{"formula": "RuCoNiGe₆", "sg": "P3m1, trigonal", "case": "In dopant on a Ge site (next to 1 Co, 6 Ge and 3 Ru), 1/24 substitution", "xc": "GGA-PBE", "N(E) within ~0.4 eV of E_F [states/eV per atom]": 0.423}
{"formula": "rock-salt HfN", "sg": "Fm3̄m, cubic", "xc": "GGA-PBEsol", "N(E) within ~0.4 eV of E_F [states/eV per atom]": 0.289, "Hill-averaged shear modulus G_H [GPa]": 168.8, "Hill-averaged Young's modulus [GPa]": 423.6, "C11 [GPa]": 639.8, "C12 [GPa]": 111.4, "C44 [GPa]": 124.1, "expt.": "shear modulus = 141 GPa (isotropic average), Young's modulus = 498 GPa (rock salt, orientation average from single-crystal elastic constants), C11 = 679 GPa (rock salt), C12 = 119 GPa (rock salt), C44 = 150 GPa (295 K, neutron scattering)"}
{"formula": "Ag₂CuNiIn₈", "sg": "P422, tetragonal", "xc": "GGA-PBEsol", "N(E) within ~0.4 eV of E_F [states/eV per atom]": 0.391, "energy of mixing ΔE_mix (reference states: AgCuIn₄ and AgNiIn₄, both in space group I422) [meV per atom]": -0.844}
{"formula": "Ag₃O₄", "sg": "P2₁/c, monoclinic", "case": "neutral interstitial O, 28-atom simulation cell", "xc": "GGA-PBEsol", "N(E) within ~0.4 eV of E_F [states/eV per atom]": 0.373}
{"formula": "IrAl₂", "sg": "P4/mmm, tetragonal", "xc": "r²SCAN+rVV10", "N(E) within ~0.4 eV of E_F [states/eV per atom]": 0.280}
{"formula": "Hf₂CSn MAX phase", "case": "Y dopant on a Hf site, x_Y = 25%", "xc": "LDA (VWN)", "N(E) within ~0.4 eV of E_F [states/eV per atom]": 0.335}
{"formula": "YAu₄Ag", "sg": "F4̄3m, cubic", "xc": "GGA-PBEsol", "N(E) within ~0.4 eV of E_F [states/eV per atom]": 0.478}
{"formula": "Rb₂CrF₆", "sg": "Fm3̄m, cubic", "xc": "GGA-PBE", "remark": "doubtful", "N(E) within ~0.4 eV of E_F [states/eV per atom]": 0.425, "near-E_F spin polarization [%]": 100}
{"formula": "InAl2N2P", "sg": "P3m1", "xc": "GGA-PBEsol", "N(E) within ~0.4 eV of E_F [states/eV per atom]": 0.080}
{"formula": "Ti₂MoAl", "sg": "Fm3̄m, cubic", "case": "neutral Mo on the Ti site, 32-atom simulation cell", "xc": "LDA", "N(E) within ~0.4 eV of E_F [states/eV per atom]": 0.672}
{"formula": "Zr2CN", "sg": "P4/mmm", "case": "Hf substituting for Zr (next to 6 C), 4.17% Hf", "xc": "GGA-PBEsol", "N(E) within ~0.4 eV of E_F [states/eV per atom]": 0.263}
{"formula": "Li2IrIn", "sg": "F-43m", "xc": "LAK", "N(E) within ~0.4 eV of E_F [states/eV per atom]": 0.291}
{"formula": "Rh₃IrO₈", "sg": "C2/m, monoclinic", "case": "In dopant on a Rh site (site 1 of 2), 1/6 substitution", "xc": "r²SCAN", "N(E) within ~0.4 eV of E_F [states/eV per atom]": 0.532}
{"formula": "Mo₅Ge₃", "sg": "I4/mcm, tetragonal", "case": "As dopant on a Ge site (next to 2 Ge and 8 Mo), x_As = 16.7%", "xc": "LDA", "N(E) within ~0.4 eV of E_F [states/eV per atom]": 0.672}
{"formula": "In₂AsBi", "case": "two-dimensional (2D) nanosheet", "xc": "PBEsol+SOC", "remark": "doubtful: the average over energy may be far from the value at the Fermi level itself, and can even change the other way", "N(E) within ~0.4 eV of E_F [states/eV per atom]": 0.271}
{"formula": "NbW3Se8", "sg": "P-6m2", "xc": "LDA", "N(E) within ~0.4 eV of E_F [states/eV per atom]": 0.243}